{"compound": "Ru13Ti8Ge7", "space_group": "R3m, rhombohedral", "method": "r2SCAN", "G-modulus [GPa]": 115, "E-modulus [GPa]": 297}
{"compound": "Ni5O8", "space_group": "R-3m, rhombohedral", "method": "r2SCAN+U", "average volume per atom [Å3/atom]": 10.2}
{"compound": "Ca2SiO4", "space_group": "R-3, rhombohedral", "method": "r2SCAN", "average volume per atom [Å3/atom]": 14.2, "experiment": "Ca2SiO4 (P21/c): volume 12.33 Å³/atom (diffraction)"}
{"compound": "V2O5", "space_group": "Pnnm, orthorhombic", "method": "HSE06", "formation energy from the elements [eV/atom]": -2.35, "experiment": "V2O5 (Pmmn): formation enthalpy -1556 kJ/mol, or -2.3033 eV/atom (298 K)"}